Measurements on Sb2Te3 (R-3m) find a band gap of 0.28 eV. optB86b-vdW predicts that antimony telluride (Sb₂Te₃) (space group Pnma, orthorhombic) has a calculated energy band gap of 0.34 eV. HSE06@PBE gives Pb6SeTe5 (space group P-3m1) a calculated energy band gap of 0.99 eV. In experiments on HfO2 (P21/c), the band gap is 5.7 eV (monoclinic). HSE06@PBE gives baddeleyite-type hafnium oxide a calculated energy band gap of 5.87 eV. HSE06@PBE gives the (001) surface of beta-PtI2 (space group P21/c) (13.6 Å film) a calculated energy band gap of 1.21 eV. PBE+D3(BJ) predicts that bismuth oxyselenide (Bi₂O₂Se) (space group I4/mmm, tetragonal) has a calculated energy band gap of 0.55 eV. HSE06@PBE gives the (11-20) surface of MgCdSSe (space group P3m1) (4.2 Å film) a calculated energy band gap of 3.60 eV. Measurements on bulk SiO2 (phase not stated) find a band gap of 9.0 eV (300 K). HSE06@PBE gives the (001) surface of alpha-cristobalite SiO2 (space group P41212) (5.2 Å film) a calculated energy band gap of 5.16 eV. B3LYP gives Rb2ScTlCl6 (space group Fm-3m) a calculated energy band gap of 4.76 eV.